With HSE06@PBE, we obtain for the GaP (110) surface (7.8 Å thin film) an ionization energy of 5.82 eV. When the (110) surface of GaP (F-43m) is measured, the ionisation energy is 5.95 eV ((110) face).

Calculations on the theta-Al2O3 (110) surface (8.6 Å thin film) with GGA-PBE yield a mean distance to the nearest neighbour of 1.771 Å, a distance between the film's outermost nuclei of 7.899 Å and a shortest distance between two atoms of 1.730 Å.

With GGA-PBEsol, we obtain for Ga2Al3NP4 in Cm (remark: doubtful) a hole mass (harmonic mean over directions) of 0.310 m_e.

Calculations on tin replacing boron (SnB) in trigonal In2BAs3 in P3m1 (at a (0001) biaxial strain of +3% (ordered structure's axes), site fraction 1/4) with GGA-PBE (remark: doubtful: the cells may differ in a second way, such as a distortion that only some of them made, so their differences needn't come from the stated change) yield a lattice constant c of 10.12 Å, a mean distance from the doped site to its nearest neighbour of 2.624 Å and a change in volume per atom of 1.211 %.